[LDA] monoclinic trilithium tantalate (Li3TaO4) (C2/m): calculated bandgap = 2.60 eV; vs expt.: Li3TaO4 (alloy, Fm-3m): band gap 4.65 eV
[r²SCAN+D4] monoclinic Ba4Mg2Sb3As (Cm): average electron effective mass = 0.39 m_e
[PBEsol] PtSe6Br2 (P-1): average electron effective mass = 0.90 m_e
[LDA] hexagonal Ni6Ge2Si (P-6): V/N = 11.0 Å³/atom
[PBEsol] Cu4Zn2SiGeS8 (Pm): V/N = 17.8 Å³/atom
[PBEsol] RbScF2BrCl (I4/mmm): enthalpy of formation = -2.88 eV/atom
[MACE-MPA-0 (machine-learned potential)] tetragonal ScNb2Mn3 (P4/mmm), pressurized to 8 GPa: V/N = 14.3 Å³/atom
[PBEsol] VCoSi (P-62m): N(E) within ~0.2 eV of EF = 1.094 states/eV per atom, spin polarisation near the Fermi level = -3.85 %, modulus of rigidity (Hill average) = 110.9 GPa, modulus of elasticity (Hill average) = 286.1 GPa, elastic stiffness constant C11 = 380.8 GPa, elastic stiffness constant C12 = 137.7 GPa
[r²SCAN+SOC] FeMn4 (I4/m), at 4 GPa: N(E) within ~0.4 eV of EF = 0.869 states/eV per atom, largest single-site spin moment (m_max) = 2.342 μ_B, maximum absolute site-resolved orbital moment m_orb = 0.032 μ_B
[PET-MAD-S 1.6 (machine-learned potential)] tetragonal Sc6PdAuIn4 (I4/mmm): enthalpy of formation = -0.65 eV/atom
[PET-OMat-S (machine-learned potential)] rhombohedral V2IrC (R3m), -0.5% uniaxial strain parallel to [11-20] (remark: without LO-TO splitting): highest phonon wavenumber at q = 0 (without LO–TO splitting) = 725 cm-1
[r²SCAN] trigonal In2NP (P3m1), +1.5% (0001) biaxial strain: cell parameter a = 3.910 Å, length of lattice vector c = 12.49 Å, mass density = 5.514 g cm⁻³, nearest-neighbor distance averaged over all atoms = 2.300 Å, shortest bond length from N to its first coordination sphere = 2.148 Å, longest N–neighbour distance in the first coordination sphere = 2.316 Å
[HSE06] rhombohedral CsNaS (R-3m): V/N = 35.5 Å³/atom; vs expt.: CsNaS (P4/nmm): volume 30.43 Å³/atom (diffraction)
[r²SCAN] TeO2 (C2), -3% biaxial strain in the (100) plane: V/N = 15.6 Å³/atom; vs expt.: unstrained TeO2 (P41212): volume 14.70 Å³/atom (diffraction)
[HSE06] RbYRuH6 (F-43m) (remark: doubtful: the cell is unstable against strain in DFT): elastic stiffness constant C11 = 110.6 GPa, elastic stiffness constant C12 = 32.97 GPa, elastic stiffness constant C44 = -41.02 GPa
[HSE06] YCuIn (P-62m): N(E) within ~0.4 eV of EF = 0.402 states/eV per atom
[PBEsol] rhombohedral Pb5C2Ge3 (R3m), pressurized to 4 GPa: V/N = 24.5 Å³/atom
[PET-OMat-S (machine-learned potential)] Rb2HfBr4I2 (C2/m), -1.2% uniaxial strain along [010]: strain energy per atom = 0.194 meV/atom, uniaxial stress (tension positive) = -0.133 GPa
[r²SCAN+SOC] monoclinic CaZrGeO5 (C2/c), +1.6% (001) biaxial strain: calculated bandgap = 4.41 eV
[PBEsol] hexagonal La3CdAl3Ge2 (P-62m): N(E) within ~0.2 eV of EF = 0.375 states/eV per atom, modulus of rigidity (Hill average) = 32.34 GPa, modulus of elasticity (Hill average) = 84.35 GPa, elastic stiffness constant C11 = 93.43 GPa, elastic stiffness constant C12 = 58.47 GPa, elastic stiffness constant C13 = 54.93 GPa
[MACE-MPA-0 (machine-learned potential)] B11 TiAg: lowest ω_opt(Γ) (< 0 if imaginary) = 85.09 cm-1
[DD-PBE0] hexagonal FrMnBr3 (P6_3/mmc) (remark: not the ground state): net spin moment = 1.00 μ_B/atom
[r²SCAN] monoclinic Ag2SCl6 (C2/m): Ag-site bond length averaged over the 12 nearest neighbours = 3.369 Å
[PBEsol] monoclinic Sn5CdSe6 (C2/m): enthalpy of formation = -0.44 eV/atom